First-principles data

formula	symmetry	case	method	remark	maximum spin magnetic moment on a single atom [μB]	measured
MoPO₅	P4/n, no. 85	-	PBE	-	0.952	-
β-GaAlO3	C2/m	Mg substituting for Ga, 16.7% Mg	PBE	-	0.141	-
phosgenite-type Pb₂CO₃Br₂	-	selenium substitutional on bromine (13-fold site), 1 in 8	PBEsol	-	0.364	-
CdCr₂S₄ thiospinel	-	-	PBEsol	-	2.712	ordered moment = 3 μB (normal cubic spinel, single crystal, for Cr, 2 K, SQUID magnetometry)
NiO	R-3m	-	PBEsol+U	-	1.640	ordered moment = 1.8 μB (NaCl type, rhombohedrally distorted, for Ni)
CdZnSiO₄	I2₁2₁2₁, no. 24	indium substitutional on silicon, 1 in 4	PBEsol	-	0.161	-
CrSiTe₃	R3̄, no. 148	isolated sheet, 1 layer	rVV10	-	3.002	-
GdPd2P2	I4/mmm	-	PBE+U	-	6.887	-
Si12CN15	P3	-	LDA	-	0.520	-
1T-Li₂MnO₂	-	nitrogen substitutional on oxygen, 25% N	PBEsol	doubtful: differences from other cells or methods may come from unequal k-meshes, smearings or other settings	3.942	-
O3-type NaCrS₂ (112̄0) surface	-	5.3 Å film	HSEsol	doubtful: the cells may be in different spin or electronic states, so their differences needn't come from the stated change	2.932	-
MnFeTe₂ (112̄0) surface	P3̄m1, no. 164	6.1 Å film	PBEsol	-	3.462	-
NaGe₃P₃	Pmc2₁, no. 26	neutral vacancy on the phosphorus sublattice (site 3 of 3), 28-atom cell	PBE	doubtful: the cell, or its vacuum, may be too small for this result	0.074	-
FeAl₂F₉	P3̄m1, no. 164	-	PBE	-	4.204	-
BaSrTi₂O₆	Amm2, no. 38	nitrogen substitutional on oxygen (site 4 of 4), 8.33% N	PBEsol	doubtful	0.458	-
La₄CuPtO₈	Cmmm, no. 65	-	HSE03	doubtful	0.715	-
Ge3Si3N8	R-3m	neutral Ge vacancy (6-fold site), 28-atom cell	PBEsol	-	0.391	-
Al₇AsSb₆	R3m, no. 160	neutral vacancy on the aluminum sublattice (site 3 of 7), 42-atom cell	LDA	-	0.199	-
FeTaO4	Cmcm	-	HSE06	-	4.255	FeTaO4 (P42/mnm): ordered moment = 2.96 μB (for Fe, 77 K)
NaCuO	I4/mmm	Co substituting for Cu, 1 in 12	PBEsol	-	1.753	-
NaFeO₂	C2/m, no. 12	-	LDA+U	-	4.176	NaFeO2 (β, Pna21): ordered moment = 4.2 μB (for Fe, 290 K)
HfVO₄ (010) surface	Pc, no. 7	4.9 Å film	PBE	-	0.915	-
TaMo₃S₅Se₃	P3m1, no. 156	-	HSE06	doubtful	0.026	-
TiVO4	P21/m	-	PBEsol0	-	0.996	-
Na₂PdC₂	P3̄m1, no. 164	neutral antisite palladium on the sodium sublattice, under -2% of biaxial strain in the (0001) plane (on the ordered crystal's own axes), 30-atom cell	PBEsol	-	0.289	-
NiClI	R3m, no. 160	isolated sheet, 1 layer	LDA	-	1.165	-
Fe₂Co₄InSb	R3̄m, no. 166	-	r2SCAN	-	3.195	-
Sb₂FeGaO₆	R3, no. 146	-	PBE	-	3.939	-
Ca2Ti2MnO8	C2/m	(110) surface, 10.4 Å film	r2SCAN	-	2.469	-
CsRbMnF₆	F4̄3m, no. 216	-	PBE+U	-	2.925	-
InGa₂Al₃N₆	Cm, no. 8	carbon substitutional on nitrogen (next to 1 Al, 1 Ga and 2 In), 1 in 18	r2SCAN	-	0.316	-
NaTiSi₂O₆ pyroxene	C2/c, no. 15	-	PBE	-	0.837	-